Formula & Symmetry & System & experiment & Theory & Remark & Result \\
\hline
ordered ZnS$_{0.5}$Se$_{0.5}$ & P3m1, trigonal & - & - & GGA-PBE & - & volume per atom 21.9 Å3/atom \\
NbSn$_{2}$ & Fddd, orthorhombic & - & volume = 22.19 Å³/atom (diffraction) & PET-MAD-S 1.6 (machine-learned potential) & - & volume per atom 22.4 Å3/atom \\
Rb$_{5}$AgSe$_{3}$ & P-62m, hexagonal & - & - & GGA-PBE & doubtful & hole conductivity effective mass (directional harmonic mean) 2.500 mₑ \\
SrMn$_{2}$P$_{2}$ & P-3m1, trigonal & - & - & LDA & - & total magnetic moment per atom 0.48 μ_B/atom \\
ordered Ga$_{0.5}$Al$_{0.5}$N & P4/mmm, tetragonal & - & - & SCAN & - & lowest zone-center optical phonon frequency (negative if imaginary) 293.3 1/cm \\
niobium metal (Nb) & Im-3m, cubic & - & longitudinal speed of sound = 5.122 km/s (cubic, 0 K), transverse speed of sound = 2100 m/s (bcc), Debye temperature = 276 K (calorimetric, limit T to 0 K) & CHGNet 0.3.0 (machine-learned potential) & - & polycrystalline longitudinal sound velocity 4.160 km s⁻¹; shear sound speed (polycrystalline) 1.076 km s⁻¹; elastic-constant Debye temperature T$_{D}$ 138.3 K \\
Pb$_{2}$MgSe$_{3}$ & P-3m1, trigonal & - & - & PET-MAD-S 1.6 (machine-learned potential) & - & K$_{0}$ 53 GPa \\
scandium aluminate (ScAlO$_{3}$) & C2/m, monoclinic & +1.6% (001) biaxial strain & - & GGA-PBEsol & - & static ε$_{r}$ 12.5 \\